Computed values

| compound | space group | system | measured | method | remark | result |
|---|---|---|---|---|---|---|
| ordered GaSe$_{0.25}$S$_{0.75}$ | P3m1 | -0.8% biaxial strain in the (0001) plane | - | DFT-LDA | - | volume 21 Å³ per atom |
| chalcopyrite cadmium silicon diphosphide | - | - | band gap = 2.2 eV (chalcopyrite, 0 K) | HSEsol | - | theoretical band gap 1.9 eV |
| ordered Ta$_{0.5}$Nb$_{0.5}$N | Pmm2 | - | - | r²SCAN | - | density of states within about 0.2 eV of the Fermi level 0.041 states/eV per atom |
| monoclinic dilithium carbonate | - | +2.4% biaxial strain in the (001) plane, other dimensions held | unstrained Li2CO3 (C2/c): highest zone-centre phonon = 1468 cm⁻¹ (powder, ATR infrared spectroscopy) | GGA-PBEsol | without LO-TO splitting | highest zone-center phonon 1452 cm⁻¹ |
| VTaO$_5$ | Pm | - | - | r²SCAN | doubtful | electron effective mass 1.39 electron masses |
| ordered VOCl$_{0.5}$Br$_{0.5}$ | - | atomically thin sheet, +2.4% biaxial strain in its plane | - | GGA-PBE | - | density of states at the Fermi level 0.805 states/eV per atom; spin polarisation near the Fermi level 100 %; largest spin moment on one atom 1.857 μB; energy relative to the unstrained cell 6.488 meV/atom; mean in-plane stress, positive in tension 2.251 N/m |
| BaTiO3 | Amm2 | - | BaTiO3 (tetragonal, P4mm): smallest direct gap = 3.13 eV (single crystal, 298 K, from k^2 extrapolation, optical absorption edge) | HSE | - | theoretical smallest direct gap 4.230 eV |
| InY$_2$ | P6$_3$/mmc | - | volume = 28.26 Å³/atom (diffraction) | vdW-DF-cx | - | volume 27 Å³ per atom |
| AlInMgO$_4$ | R3m | at 3 GPa | - | RPBE | - | electron effective mass 0.32 electron masses |
| GaBP$_2$ | R3m | -4.5% biaxial strain in the (0001) plane | - | r²SCAN | - | lowest optical phonon at the zone centre (negative if imaginary) 136.3 cm⁻¹ |
| magnesium metasilicate (MgSiO$_3$) | C2/m | +3% biaxial strain in the (100) plane | - | DFT-LDA | - | mean in-plane stress, positive in tension 9.951 GPa |
| In$_3$PAs$_2$ | Imm2 | - | - | rSCAN | doubtful: it includes the strain energy of another functional's geometry | formation energy -0.4 eV per atom |
| KLaHfZrO6 | F-43m | - | - | WC | - | theoretical band gap 2.6 eV |
| VTiSiGe | Pmm2 | +1.2% biaxial strain in the (001) plane | - | DFT-LDA | - | theoretical band gap 0.0 eV |
| Sr2GaVO6 | Fm-3m | - | - | rSCAN | - | electron effective mass 1.66 electron masses |
| SrMgS2 | R-3m | - | - | GW (G₀W₀@PBE) | - | theoretical smallest direct gap 4.327 eV |
| ordered Sc$_2$FeIn$_{0.5}$Al$_{0.5}$ | Pmmm | - | - | GGA-PBE | - | density of states within about 0.2 eV of the Fermi level 0.374 states/eV per atom |
| AlOsBa$_2$O$_6$ | Fm$\bar{3}$m | - | - | TPSS | not the ground state | magnetic moment 0.3 μB per atom |
| Ir$_2$TiZn | Fm$\bar{3}$m | - | - | DFT-LDA | - | volume 14 Å³ per atom |
| CoPdPt | P3m1 | - | - | MACE-MPA-0 (machine-learned potential) | - | bulk modulus 207 GPa |
| zincblende tantalum mononitride | - | - | - | DFT-LDA | - | density of states within about 0.2 eV of the Fermi level 0.613 states/eV per atom; mean Fermi velocity 4.116 10⁵ m/s |
| NbSSe | - | atomically thin sheet, +1.5% uniaxial strain in its plane, at right angles to a shortest lattice vector | - | PET-MAD-S 1.6 (machine-learned potential) | - | energy relative to the unstrained cell 1.411 meV/atom; uniaxial stress, positive in tension 0.867 N/m |
| ordered InSb$_{0.75}$P$_{0.25}$ | P$\bar{4}$3m | on the lattice of In4As3P | - | MACE-MPA-0 (machine-learned potential) | - | longitudinal speed of sound in a polycrystal 4.016 km/s; transverse speed of sound in a polycrystal 1.378 km/s; elastic Debye temperature 152.0 K |
| barium triselenide (BaSe$_3$) | P$\bar{4}$2$_1$m | -3% uniaxial strain along [100] | - | GGA-PBEsol | - | energy relative to the unstrained cell 3.040 meV/atom; uniaxial stress, positive in tension -1.222 GPa |